BaAuSn [P63/mmc], +0.75% biaxial strain in the (11-20) plane; DFT (PBEsol) (remark: without LO-TO splitting); top optical phonon 155 cm⁻¹
TaCoCu4 [F-43m, cubic], on the lattice of TaIrCu4; PBEsol+SOC; net moment 0.01 μB per atom
tungstenite (WS2) [P63/mmc, hexagonal], +1.2% shear strain between [0001] and [11-20]; DD-RSH-CAM; calculated band gap 1.55 eV [observed: unstrained WS2 (P63/mmc): band gap = 1.4 eV (bulk, indirect)]
ordered Sc0.25In0.5Al0.25N [Cmmm, orthorhombic], at 3 GPa; r2SCAN meta-GGA; calculated smallest direct gap 1.643 eV
1T-PdTe2; DFT (PBEsol); volume 23.9 Å³ per atom [observed: volume = 23.90 Å³/atom (113 K, diffraction)]
ordered Ti0.5Hf0.5S1.5Se0.5 [P3m1, trigonal]; HSE06 hybrid DFT; calculated smallest direct gap 0.898 eV; hole mass (harmonic mean over directions) 0.212 m_e
FrK3F4 [Cmmm, orthorhombic]; PET-MAD-S 1.6 (machine-learned potential); shear modulus (Hill average) 13.70 GPa; Young's modulus (Hill average) 35.93 GPa; Poisson's ratio (Hill average) 0.311; longitudinal speed of sound in a polycrystal 3.584 km/s; transverse speed of sound in a polycrystal 1.877 km/s; elastic Debye temperature 222.3 K
ordered Cd0.5Zn0.5S [Pmn21, orthorhombic]; DFT (PBEsol) (remark: without LO-TO splitting); top optical phonon 320 cm⁻¹
GaAl3BP5 [R3m, rhombohedral], -1% biaxial strain in the (0001) plane; DFT (PBEsol) (remark: without LO-TO splitting); top optical phonon 718 cm⁻¹
ScSbSe3 [P21/m]; DFT (PBEsol); transverse speed of sound in a polycrystal 1.683 km/s; elastic Debye temperature 187.1 K
Y2AlSi2 [Immm, orthorhombic]; OFR2; energy of formation -0.77 eV per atom
Zn4InGaO7 [P63/mmc, hexagonal], +3% uniaxial strain along [1-100], other dimensions held; r2SCAN meta-GGA (remark: without LO-TO splitting); top optical phonon 616 cm⁻¹
BaBi2B2O7 [R32, rhombohedral]; r2SCAN meta-GGA; calculated band gap 2.97 eV
BeSe [P42/mnm, tetragonal], +2% uniaxial strain along [001]; GFN1-xTB (tight binding); volume 18.1 Å³ per atom
K2CdBr2Cl2 [C2/m, monoclinic]; r2SCAN meta-GGA; highest zone-centre vibration of the computed cell 234.7 cm⁻¹
LaPdCuZn [R3m], -3.6% biaxial strain in the (11-20) plane, other dimensions held; r2SCAN meta-GGA (remark: without LO-TO splitting); top optical phonon 228 cm⁻¹
MgWS4 [P2/c], -3% biaxial strain in the (100) plane; DFT (PBEsol); lowest optical phonon at the zone centre (negative if imaginary) 17.31 cm⁻¹
CdBe7S5Se3 [P3m1, trigonal], +1.5% biaxial strain in the (0001) plane; DFT (PBEsol); static permittivity 8.2
ordered In0.5Ga0.5Sb [R3m, rhombohedral]; r2SCAN meta-GGA (remark: without LO-TO splitting); top optical phonon 214 cm⁻¹
Ge2Sn5Si [Cmm2], +1.5% biaxial strain in the (001) plane; DFT (PBEsol) (remark: without LO-TO splitting); top optical phonon 325 cm⁻¹
MgYFe4 [F-43m, cubic]; PBEsol+SOC; net moment 1.38 μB per atom
Hf3N4 [C2/m, monoclinic], -0.75% biaxial strain in the (001) plane; r2SCAN meta-GGA (remark: doubtful); mean electronic relative permittivity 8.604; long-wavelength refractive index (mean over directions) 2.933
B2 TiRu, +2.25% shear strain between [001] and [110]; PET-OMAD-S (machine-learned potential); lowest optical phonon at the zone centre (negative if imaginary) 210.5 cm⁻¹
Pb2SnSTe2 [P-3m1, trigonal]; r2SCAN0; calculated smallest direct gap 1.334 eV